With LDA, we obtain for tetragonal BaTiO3 in P4mm a volume of 12.3 Å³/atom. In experiments on it, the volume is 12.85 Å³/atom (diffraction).